Calculated properties

Formula, Space group, Case, experimental value, Functional, Volume [Å³/atom]
TaAg3, Pm-3m, -, -, DFT (PBE), 18.1
HfZrCN, P3m1, "ε_[1-100] = -2.4%, uniaxial", -, PET-OMat-S (machine-learned potential), 12.2
SnPtS4, P2/m, -, -, vdW-DF-cx, 20.1
Cu2Ag5In3, Pm, biaxially strained by -3% in the (001) plane, -, MACE-MPA-0 (machine-learned potential), 18.9
Heusler MnNi2Sb, -, -, volume = 13.50 Å³/atom (diffraction), r2SCAN meta-GGA, 13.7
MgSn3O4, P4mm, -, -, optB88-vdW, 18.5
Ag2CuBi, P3m1, -, -, MACE-MPA-0 (machine-learned potential), 20.8
Ba2TiSnO6, Fm-3m, -2.4% biaxial strain in the (001) plane, -, PET-OMat-S (machine-learned potential), 13.5
Ge, -, -, "volume = 22.63 Å³/atom (298 K, diffraction)", PBEsol+SOC, 22.8
PbSi6C4Ge3, R3m, -, -, PET-OMAD-S (machine-learned potential), 14.7
Ti3VO8, Cm, biaxially strained by -1.5% in the (001) plane, -, MACE-MPA-0 (machine-learned potential), 12.1
CdZnSe2, R3m, -, -, SevenNet-l3i5 (machine-learned potential), 26.7
PbCdSe2, Cm, -, -, PET-OMAD-S (machine-learned potential), 25.2
NbMnIrNi, Pmm2, -, -, MACE-MPA-0 (machine-learned potential), 14.3
SnC, Fm-3m, -, -, MS2, 13.2
MoN, F-43m, -, MoN (P63mc): volume = 10.01 Å³/atom (diffraction), DFT (PBEsol), 12.2